Computed values

PBE gives the neutral point defect N_i in ZrN (I4/mmm) ((001)-oriented, in-plane biaxial strain of -0.75%, supercell size 32 atoms) a mean density of states in a window of roughly ±0.4 eV centred on EF of 0.315 states/eV per atom.
PET-OMat-S (machine-learned potential) predicts that the (010) surface of Hf2ZrMoC4 (C2/m) (8.1 Å film) has an E_surf of 2.8 J/m^2.
r2SCAN gives CaMgMn3O8 (Cm) a formation energy from the elements of -2.4 eV atom⁻¹.
LDA predicts that NiCu5 (C2/m) has a mean atomic volume of 11 A^3/atom.
rigid-ion Morse (force field) gives ScZnAlO4 (R3m) a mean atomic volume of 11 A^3/atom.
PBE gives the (10-10) surface of ordered Ge0.75Si0.25 (P6_3mc) (hydrogen-terminated film, 6.9 Å thick) an electron affinity of 3.5 eV.
PBE0@PBE predicts that the (110) surface of ordered Ge0.5Si0.5O2 (I4_1md) (thickness t = 6.5 Å) has an electron affinity of 4.6 eV.
WC gives the (001) surface of HfZr2N3 (I4/mmm) (thickness t = 20.6 Å) a mean density of states in a window of roughly ±0.2 eV centred on EF of 0.350 states/eV per atom.
PBEsol gives TiNbC2 (R-3m) a lattice parameter a of 3.097 Å and a unit-cell edge length c of 15.12 Å.
r2SCAN gives Ag3NbS4 (P-43m) a formation energy from the elements of -0.6 eV atom⁻¹.
r2SCAN+rVV10 gives a two-dimensional crystal of MoO3-II (1L) a calculated band gap of 2.0 eV. Experimentally, bulk MoO3 (orthorhombic alpha-MoO3, Pnma) has a band gap of 3.2 eV.
PBE gives ScAlO3 (C2/m) (remark: doubtful: it includes the strain energy of another functional's geometry) a formation energy from the elements of -3.2 eV atom⁻¹.
PBEsol gives a (010) film of CdAs (about 8 Å thick) an electron affinity of 4.0 eV.
PBEsol predicts that the (11-20) surface of MgGeN2 (P3m1) (thickness t = 4.8 Å) has an average nearest-neighbour interatomic distance of 1.847 Å, a height difference between the highest and lowest nuclei in the film of 3.517 Å and a min. internuclear distance of 1.733 Å.
PBEsol gives the (001) surface of Cu2Sb-type MnAlGe (P4/nmm) (5.8 Å film) (remark: doubtful) a mean density of states in a window of roughly ±0.2 eV centred on EF of 0.434 states/eV per atom and a degree of spin polarisation around EF of 23.08 %.
rev-vdW-DF2 predicts that TaMoSe2Te2 (P-6m2) (remark: doubtful) has a mean density of states in a window of roughly ±0.4 eV centred on EF of 0.527 states/eV per atom.
PBE gives GeC3 (P-4m2) a mean atomic volume of 9 A^3/atom.
MACE-MPA-0 (machine-learned potential) gives ScGaO3 (C2/m) a bulk modulus of 149 GPa.
AM05 predicts that the point defect N_S (site 6 of 6) in LiScS2 (P3m1) (substituted fraction x = 1/18) (remark: doubtful: the moment doesn't fit the electron count, so bands are partly filled on this k-mesh) has a net spin magnetisation per cell of 0.748 μB and a maximum atom-resolved spin moment of 0.200 μB.
PBEsol predicts that WC-type VN has a lattice parameter a of 2.710 Å, a unit-cell edge length c of 2.621 Å, a mass per unit volume of 6.467 g/cm^3, an average nearest-neighbour interatomic distance of 2.041 Å and a min. internuclear distance of 2.041 Å. In experiments on VN (rock-salt (B1), Fm-3m), the density is 6.13 g/cm³ (theoretical density from lattice constant).
PBEsol predicts that the point defect Cu_Mg in MgAg3 (I4/mmm) (substituted fraction x = 1/8) has a substitutional energy of 1.1 eV.
PBEsol+D3 gives a two-dimensional crystal of α-SnO (P4/nmm) (thickness of 2 layers) an ionization energy of 4.4 eV. Experimentally, SnO (P4/nmm) has an ionisation energy of 4.65 eV (film, p-type, measured in air, photoelectron spectroscopy in air).
PBEsol gives Ge substituting for As in LiFeAs (P4/nmm) (1 in 8) a lattice parameter a of 3.717 Å, a unit-cell edge length c of 6.126 Å and an avg. dopant–NN distance (4 neighbors) of 2.346 Å.
PBE predicts that the (110) surface of ordered CuIn0.5Al1.5 (Fmm2) (thickness t = 4.3 Å) (remark: doubtful) has a mean density of states in a window of roughly ±0.2 eV centred on EF of 0.411 states/eV per atom.
rev-vdW-DF2 predicts that the neutral point defect V_W in ordered W0.5Mo0.5Se2 (P-6m2) (24-atom supercell) (remark: doubtful: the moment doesn't fit the electron count, so bands are partly filled on this k-mesh) has a net spin magnetisation per cell of 0.748 μB and a maximum atom-resolved spin moment of 0.102 μB.
rev-vdW-DF2 gives the point defect Sb_Sn in Pb3SnO4 (P4mm) (substituted fraction x = 1/4) a calculated widest DOS gap near the Fermi level EF of 0.910 eV and a calculated ε(lowest unoccupied) − ε(highest occupied) of 0.000 eV.
PBE predicts that the (110) surface of B2 ZrRu (Pm-3m) (thickness t = 4.6 Å) has a WF of 4.1 eV.
PBE predicts that the point defect Pt_Ru (next to 4 Al, 4 Ru and 4 Ti) in Ti2Ru3Al3 (P-4m2) (substituted fraction x = 1/12) has a lattice parameter a of 3.820 Å, a unit-cell edge length c of 8.057 Å, an avg. dopant–NN distance (12 neighbors) of 2.808 Å and a volumetric strain based on volume per atom of 0.457 %.
PBEsol gives the neutral point defect Se_S (site 3 of 5) in a sheet of TiSn3S7Se (vs. pure elements, 36 atoms/cell) (remark: doubtful: it includes the strain energy of another functional's geometry) a ΔEf of 0.2 eV.
r2SCAN gives the (110) surface of LiIn (Pm-3m) (thickness t = 4.7 Å) an E_surf of 0.5 J/m^2.
PBE gives Bi2O2Se (I4/mmm) a calculated band gap of 0.4 eV.
LDA predicts that the (10-10) surface of VMoN2 (P6_3/mmc) (thickness t = 12.1 Å) has a WF of 5.1 eV.